Calculated properties

## GeSO (space group Cm, No. 8)
BEEF-vdW results
mean atomic volume: 17.1 Å³ per atom

## ZrMg2Ga (space group I4/mmm, No. 139)
DFT-LDA results
density of electronic states g(E) within roughly 0.2 eV on either side of the Fermi level: 0.972 states/eV per atom
Fermi-surface average of vF: 3.363 10⁵ m/s

## ZrNbMo (space group Imma, No. 74)
OFR2 results
remark: doubtful: it includes the strain energy of another functional's geometry
formation enthalpy: -0.08 eV atom⁻¹

## Al2Y (space group I4/mmm)
GGA-PBEsol results
mean atomic volume: 20.5 Å³ per atom

## AuPbBi (space group F-43m, No. 216)
MACE-MPA-0 (machine-learned potential) results
arithmetic mean of the Voigt and Reuss shear moduli: 9.59 GPa
E_VRH: 27.08 GPa
elastic tensor component C11: 77.07 GPa
elastic tensor component C12: 38.51 GPa
elastic tensor component C44: 5.76 GPa
Poisson's ratio νH in the Hill approximation: 0.412

## Ga3AlSbAs3 (space group Pmm2)
GFN1-xTB (tight binding) results
K0: 59 GPa

## Lu4NO3 (space group Pm-3m, No. 221)
optB86b-vdW results
density of electronic states g(E) within roughly 0.2 eV on either side of the Fermi level: 0.283 states/eV per atom

## Y2RhGa3 (space group Cm, No. 8)
WC results
density of electronic states g(E) within roughly 0.2 eV on either side of the Fermi level: 0.594 states/eV per atom

## Na2YBiTe4 (space group P2/m)
PET-OMAD-S+D3(BJ) (machine-learned potential) results
formation enthalpy: -0.90 eV atom⁻¹

## 1T-PdTe2
DFT-LDA results
mean atomic volume: 23.5 Å³ per atom
measured: volume = 23.90 Å³/atom (113 K, diffraction)

## Ba3GeS5 (space group P-43m, No. 215)
DD-RSH-CAM results
computed bandgap: 4.26 eV
measured: Ba3GeS5 (orthorhombic, Pnma): band gap = 3.0 eV (single crystal)

## MgAl2O4 spinel (space group Fd-3m), -0.8% biaxial strain in the (111) plane
PET-MAD-S 1.6+D3(BJ) (machine-learned potential) results
strain energy: 1.774 meV/atom
direction-averaged in-plane stress σip (positive for tension): -3.785 GPa